Computed values

- Ga2AlPAs2 (space group Pm), neutral As-on-P antisite (next to 3 Al and 1 Ga), 24-atom cell, from the pure elements: DFT-LDA (remark: doubtful: it includes the strain energy of another functional's geometry) defect formation energy 0.21 eV
- Al1 As1: r2SCAN+D3(BJ) volume 22.6 Å³ per atom [observed: volume 22.67 Å³/atom (diffraction)]
- (110)-oriented zinc-blende CuCl surface (space group F4̄3m), 13.4 Å slab: GGA-PBE (remark: doubtful: the cells may differ in a second way, such as a distortion that only some of them made, so their differences needn't come from the stated change) ionization potential 5.05 eV
- MgAg2 (space group Cmcm), neutral Ag-on-Mg antisite, 36-atom cell, Mg-rich: GGA-PBEsol defect formation energy 0.79 eV
- O8 Ti1 Zr3 (space group I4̄2m), neutral Li interstitial defect (Liᵢ), relative to the pure elements, supercell of 24 atoms: SevenNet-0 (machine-learned potential) defect formation energy 0.22 eV
- Mg3 Sn1, (0001) thin film, thickness ≈ 10 Å: GGA-PBE work function 3.32 eV
- Zn2AsBr, S substituting for As in a sheet, 1 in 9: DFT-LDA (remark: doubtful) work function 3.39 eV
- In2AlAs3 (space group I-4m2), Si substituting for As (next to 2 Al and 2 In), 1 in 15: MACE-MPA-0 (machine-learned potential) substitution energy 1.26 eV
- (001)-oriented Se1 Ti1 surface (space group Pnma), 6.3 Å slab: r²SCAN work function 4.08 eV
- NbVO5 (space group Cm), (010) surface, 7.4 Å film: r²SCAN electron affinity 4.96 eV
- C1 Cr1 Si1 V1 (space group R3m), Ta atom occupying a vanadium lattice site (Ta_{V}), 25% Ta substitution: optB88-vdW density of states within about 0.4 eV of the Fermi level 0.855 states/eV per atom, spin polarisation near the Fermi level 6.37 %, net spin moment of the cell 5.343 μB, largest spin moment on one atom 1.603 μB
- (010)-oriented Ge1 Ir1 Pt1 Si1 surface (space group P2₁/m), 7.3 Å slab: PET-OMat-S (machine-learned potential) surface energy 1.49 J/m²
- (010)-oriented Pt1 Si2 Ti1 surface (space group Pmc2₁), 13.3 Å slab: GGA-PBE work function 4.68 eV
- S2 Se1 Zn3 (space group R3m): CHGNet 0.3.0 (machine-learned potential) volume 21.3 Å³ per atom
- TiTaSi4 (space group Amm2), (010) surface, 5.3 Å film: MACE-MPA-0 (machine-learned potential) surface energy 2.09 J/m²
- Br1 Mo1 Te4 (space group P1̄): PBE+D3(BJ) calculated band gap 0.68 eV
- (112̄0)-oriented C2 Na2 Pd1 surface (space group P3̄m1), 6.7 Å slab: GGA-PBEsol calculated smallest direct gap 0.507 eV [observed: bulk C2 Na2 Pd1 (P-3m1): smallest direct gap 2.09 eV (powder, diffuse reflectance)]
- Ti (space group Fm3̄m): GGA-PBEsol volume 16.6 Å³ per atom [observed: Ti (P63/mmc): volume 17.64 Å³/atom (diffraction)]
- (110)-oriented Ga1 P1 surface, 7.7 Å slab: GGA-PBEsol ionization potential 5.37 eV [observed: ionisation energy 6.01 eV ((110) face)]
- (001)-oriented Al4 Ni3 surface (space group C2/m), 12.4 Å slab: MACE-MPA-0 (machine-learned potential) surface energy 1.88 J/m²
- (110)-oriented rutile-type SiO₂ surface, 5.9 Å slab: GGA-PBE electron affinity 3.87 eV [observed: SiO2 (phase not stated): electron affinity 0.9 eV]
- F8 Mn3 Zn1 (space group P2/m): HSEsol calculated band gap 3.59 eV
- Hf1 Mg1 O3 (space group R3c), neutral native O interstitial (Oᵢ), relative to the pure elements, supercell of 40 atoms: revTPSS (remark: doubtful: it includes the strain energy of another functional's geometry) defect formation energy 1.56 eV
- Li1 N3 Na2 O6 (space group Imm2): GGA-PBEsol mean electron mass 4.32 electron masses
- Hf2 In1 Li1 Rh4 (space group R3̄m), neutral antisite Hf on the Li sublattice (Hf_{Li}), 32-atom supercell: GGA-PBEsol mean outward shift of the defect site's first shell of neighbours -0.015 Å, largest shift of a host atom 0.075 Å
- (111)-oriented Pd surface, 8.9 Å slab: RPBE work function 5.06 eV [observed: work function 5.16 eV (single crystal, (111) face)]
- Hf1 Se2 Te2 Ti1 (space group P3m1), P atom occupying a Te lattice site (P_{Te}) (next to 3 Ti), 1 of 8 replaced: DFT-LDA density of states within about 0.4 eV of the Fermi level 0.333 states/eV per atom
- Bi2Sb2Se3S3 (space group Cm), sheet, 2 layers: PBE0@PBE calculated band gap 1.21 eV
- MgZnCl4 (space group C2/m), sheet, 1 layer: DFT-LDA (remark: doubtful: it includes the strain energy of another functional's geometry) energy of formation -1.66 eV per atom
- Ge2 Mg3 O8 Zn1 (space group P3̄m1): MACE-MPA-0+D3(BJ) (machine-learned potential) bulk modulus 117 GPa
- MoS2, sheet: rSCAN ionization potential 6.17 eV
- As1 Ga1, neutral As vacancy (V_{As}), 32-atom supercell: GGA-PBE mean outward shift of the defect site's first shell of neighbours -0.128 Å, largest shift of a host atom 0.511 Å